1. NaCl-type NdN: r2SCAN meta-GGA a 5.161 Å; vs experimental value: a = 5.15 Å (NaCl type)
2. hexagonal Yb2Ni12P7 [P-6]: PBE+U a 9.114 Å, c-axis length 3.733 Å; vs experimental value: a = 9.051, c = 3.658 Å (diffraction)
3. monoclinic TlCr5Se8 [C2/m]: optB88-vdW a 18.762 Å, b-axis lattice constant 3.664 Å, c-axis length 8.864 Å, β 104.81 deg; vs experimental value: a = 18.699, b = 3.594, c = 8.942 Å (diffraction, on the paper's own axes)
4. CsSbSe2 [P21/c]: revPBE+D3 a 7.605 Å, b-axis lattice constant 10.132 Å, c-axis length 7.491 Å, β 102.80 deg
5. Ti2CS [P63/mmc]: HSE06 hybrid DFT a 3.176 Å, c-axis length 11.176 Å; vs experimental value: a = 3.21, c = 11.22 Å (MAX phase)
6. tetragonal SrCu2O2 [I41/amd]: BEEF-vdW a 5.606 Å, c-axis length 9.892 Å; vs experimental value: a = 5.48 Å (single crystal, X-ray diffraction)
7. NaV2O4 [C2/c]: revPBE+D3 a 11.727 Å, b-axis lattice constant 5.687 Å, c-axis length 4.909 Å, β 105.10 deg
8. monoclinic KCu3S2 [C2/m]: DFT (PBEsol) a 14.357 Å, b-axis lattice constant 3.825 Å, c-axis length 8.154 Å, β 113.08 deg; vs experimental value: a = 14.773, b = 3.946, c = 8.182 Å (single crystal, X-ray diffraction, on the paper's own axes)
9. powellite (CaMoO4): PBE+U a 5.287 Å, c-axis length 11.566 Å; vs experimental value: a = 5.223, c = 11.43 Å (scheelite type)
10. cubic Li2Pt3B [P4332]: PBE+D3 a 6.745 Å; vs experimental value: a = 6.755 Å
11. orthorhombic Ba2GdInTe5 [Cmc21]: DFT-LDA a 4.483 Å, b-axis lattice constant 19.773 Å, c-axis length 13.758 Å; vs experimental value: a = 4.501, b = 20.064, c = 14.078 Å (153 K, diffraction, on the paper's own axes)
12. spinel CuRh2S4 [Fd-3m]: rVV10 a 9.946 Å; vs experimental value: a = 9.79 Å (spinel)